Computed values

At the MACE-MPA-0 (machine-learned potential) level, tetragonal TaMoCo₅Rh [P4/mmm, No. 123] shows a formation energy of -0.17 eV per atom. At the HSE06+D3(BJ) level, VMoS2Se2 [R3m] (-2.4% biaxial strain in the (0001) plane, other dimensions held) shows a largest spin moment on one atom of 1.140 μB. According to BEEF-vdW, tetragonal Sr₂Ca₂Sb₂Se [I4/mmm, No. 139] (lattice fixed to that of Sr₂Ca₂Sb₂S) has a mean electron effective mass of 0.28 electron masses. According to LDA (VWN), Zr5Au3 [P4/mmm] has a density of states within about 0.2 eV of the Fermi level of 0.753 states/eV per atom. According to rVV10, triclinic C₁₆H₂₂O₈ [P1̄, No. 2] has a bulk modulus of 13 GPa. At the PBEsol+SOC level, BaVNiP2 [I-4m2] (-2% biaxial strain in the (001) plane) shows a density of states within about 0.2 eV of the Fermi level of 0.541 states/eV per atom, a largest spin moment on one atom of 0.895 μB and a largest orbital moment on one atom, in size of 0.003 μB. At the PET-OMAD-S (machine-learned potential) level, cubic MgNbCu₄ [F4̄3m, No. 216] shows a bulk modulus of 128 GPa. According to PET-OMat-S (machine-learned potential), Ir5GaAl4 [P4/mmm] (on the lattice of Co5GaAl4) has a bulk modulus of 480 GPa. According to PET-OMat-S (machine-learned potential), tetragonal Zr₂N₂O [I4/mmm, No. 139] has a volume of 17.9 Å³ per atom. According to PET-OMat-S (machine-learned potential), rhombohedral Ti₂IrGa₃ [R3̄m, No. 166] has an elastic constant C44 of 93.33 GPa, a Poisson's ratio (Hill average) of 0.272, a longitudinal speed of sound in a polycrystal of 5.358 km/s, a transverse speed of sound in a polycrystal of 3.000 km/s and an elastic Debye temperature of 398.2 K. According to DFT (PBEsol), palladosilicide (dipalladium silicide) (ε_biax = -2% in the (112̄0) plane) has a volume of 13.7 Å³ per atom. When unstrained Pd2Si (P-62m) is measured, the volume is 13.94 Å³/atom (diffraction). At the DFT (PBEsol) level, Rb2SnH5F [I4mm] shows a formation energy of -0.52 eV per atom.